Computed values

CaBiS2F (P4/nmm), in the SrBiS2F lattice by PBE+D3(BJ) (remark: doubtful) → average ε∞ 12.02, static refractive index n(0) averaged over directions 3.467
Cu by r2SCAN → volume per atom 11.5 Å³ per atom; vs experiment: volume 11.81 Å³/atom (diffraction)
Ge5C (P3m1) by LAK → density of states within about 0.2 eV of the Fermi energy 0.080 states/eV per atom
PbZnSeTe (R3m) by LAK → hole eff. mass (directional harmonic avg.) 0.444 m_e
K2Mn3PdO6 (R-3m) by r2SCAN → magnetic moment 0.91 μB/atom
SrPbZr2O6 (I-42m), ε_[100] = +3%, uniaxial by PBE0@PBE → calculated min. direct gap 5.846 eV
Li2CoC2O6 (Fdd2) by PBE+U → lattice parameter along the a axis 11.47 Å, b-axis lattice constant 16.30 Å, unit-cell edge length c 5.352 Å
SnMoTe4 (P21/m), at 4 GPa by r²SCAN+rVV10 → volume per atom 26.0 Å³ per atom
NaLuO2 (I41/amd) by RPBE (remark: without LO-TO splitting) → maximum zone-center phonon frequency (no LO-TO splitting) 415 cm⁻¹
PtNiSi2 (Pmn21), +1.6% biaxial strain in the (100) plane, other dimensions held by PBE → mean nearest-neighbour distance 2.387 Å, shortest center-to-vertex distance in the Pt coordination polyhedron 2.382 Å, distance from Pt to its farthest first-shell neighbor 2.881 Å
ordered ZrTeSe0.5S0.5 (P3m1) by PBE+D3(BJ) → c-axis resistivity scaling figure of merit (ρ0λ) 404.9 10⁻¹⁶ Ω m²
Ni2PI (Cm), +3.6% biaxial strain in the (001) plane, other dimensions held by PBE+SOC → density of states within about 0.2 eV of the Fermi energy 0.748 states/eV per atom
LaSbRu2O6 (R3) by MACE-MPA-0 (machine-learned potential) → K0 135 GPa
t-ZrO2, (110) plane strained biaxially by +3%, remaining dimensions unchanged by PBEsol → calculated min. direct gap 3.919 eV; vs experiment: ZrO2 (tetragonal, P42/nmc): smallest direct gap 5.87 eV (film, nanostructure, 5 nm layers in Al2O3 nanolaminate, Al2O3 absorption subtracted, optical transmission and reflection)
CdIn2O4 (Imma), +0.75% biaxial strain in the (001) plane by PBEsol → volume per atom 13.9 Å³ per atom; vs experiment: unstrained CdIn2O4 (Fd-3m): volume 13.75 Å³/atom (diffraction)
H2CoO2 (P-3m1), +1.6% biaxial strain in the (0001) plane, other dimensions held by optB88-vdW → spin polarization ratio near the Fermi energy -99.95 %, highest spin magnetic moment among all atomic sites 2.620 Bohr magnetons, total energy per atom referenced to zero strain 3.123 meV per atom, mean in-plane stress (negative in compression) 2.995 GPa